Crystal; Symmetry; System; measured; Functional; Average volume per atom [Å³/atom]
Ti8Hg4CN3; P-3m1; -; -; r²SCAN; 14
α-AlF3; R-3c; ISPIN = 1; AlF3 (R-3c): volume 10.90 Å³/atom (diffraction); r²SCAN; 11
PdB12S11O54; P1; -; -; r2SCAN+rVV10; 11
Mg3AuCd2; Cmmm; -; -; r²SCAN; 20
La5Ir2Pt2; Cmce; -; -; r²SCAN; 26
Ba7HgAl16O32; P1; -; -; r²SCAN; 15
SrBiO2(NO3); Cm; -; -; r²SCAN; 15
Pt2Ga; Pmma; -; volume 14.67 Å³/atom (diffraction); r²SCAN; 15
PbY2Te4; P2/m; -; -; r2SCAN+rVV10; 35
NbV3O8; Cm; -; -; HSE; 12
Mg2Zn; Fm-3m; -; -; r²SCAN; 22
ZrB12; Fm-3m; -; volume 7.81 Å³/atom (140 K, diffraction); GGA-PBEsol; 8